Computed values

ilmenite NbNaO3, (10-11) slab, 17.9 Å thin film
functional: GGA-PBE
computed lowest direct band-gap energy E_dir: 3.977 eV
measured: bulk NbNaO3 (Pbcm): smallest direct gap 4.45 eV (295 K, spectroscopic ellipsometry)

ordered Ga0.75Al0.25Sb [P3m1, trigonal], germanium dopant on an antimony site (site 1 of 4), sublattice concentration 1/16
functional: GGA-PBEsol
remark: doubtful: it includes the strain energy of another functional's geometry
substitutional energy: 0.43 eV

LaC2, (110)-cut slab, approximately 14 Å thick
functional: GGA-PBE
lattice parameter along the a axis: 5.588 Å
cell length b: 6.575 Å
mean nearest-neighbour (NN) spacing: 1.744 Å
vertical height h between the lowest and highest atoms: 11.24 Å

Zr3Si3N8 [R3, rhombohedral]
functional: GGA-PBE
computed largest eigenvalue gap in the neighborhood of the Fermi level: 2.488 eV
computed energy gap between occupied and unoccupied states: 2.488 eV

Sn3S2Se4 [C2/m, monoclinic], 2D sheet, 1L nanosheet
functional: r2SCAN+D3(BJ)
VBM depth below vacuum: 6.54 eV

As2Te3, sulfur dopant on an arsenic site (3-fold site) in a sheet, 25% S substitution
functional: optB86b-vdW
remark: doubtful
work function: 4.53 eV

GeSi2N4 [Pm, monoclinic], neutral germanium-on-silicon antisite (site 3 of 4), supercell of 28 atoms
functional: GGA-PBEsol
mean outward displacement of first-shell atoms from the defect site: 0.074 Å
max. displacement of host atoms: 0.079 Å

AlBN2 [P3m1, trigonal]
functional: GGA-PBE
lattice parameter along the a axis: 2.871 Å
cell parameter along the c axis: 4.688 Å
crystal density: 3.265 g cm⁻³
mean nearest-neighbour (NN) spacing: 1.649 Å
shortest interatomic distance: 1.522 Å

Al2Ga2GeO8 [C2/m, monoclinic], (001) slab, 22.9 Å thin film
functional: HSE06@PBE
computed bandgap: 3.37 eV

ordered Ca0.5Ba0.5S [R-3m, rhombohedral], (11-20) slab, 6.3 Å thin film
functional: GGA-PBEsol
mean nearest-neighbour (NN) spacing: 2.847 Å
extent of the slab's atomic coordinates along the surface normal: 4.436 Å
shortest interatomic distance: 2.756 Å

AlTaO4 [I41md], (110) surface, 9.2 Å film
functional: rSCAN
VBM depth below vacuum: 8.41 eV

rutile MoO2 [P42/mnm, tetragonal], (001) slab, 4.8 Å thin film
functional: GGA-PBE
remark: doubtful: the cells may differ in a second way, such as a distortion that only some of them made, so their differences needn't come from the stated change
mean nearest-neighbour (NN) spacing: 1.881 Å
shortest interatomic distance: 1.865 Å

ordered Hf0.5Zr0.5STe0.25Se0.75 [P1, triclinic]
functional: GGA-PBEsol
formation enthalpy: -1.00 eV/atom

ordered Sc0.25In0.25Al0.25Ga0.25N [Pm, monoclinic]
functional: HSE
computed bandgap: 3.05 eV

ordered In0.5Ga0.25Al0.25N [P3m1, trigonal], (11-20) slab, 6.7 Å thin film
functional: GGA-PBE
VBM depth below vacuum: 5.44 eV

HfTiCN [P4/mmm, tetragonal], (110) slab, 9.0 Å thin film
functional: PET-OMat-S (machine-learned potential)
γ_surf: 1.22 J m⁻²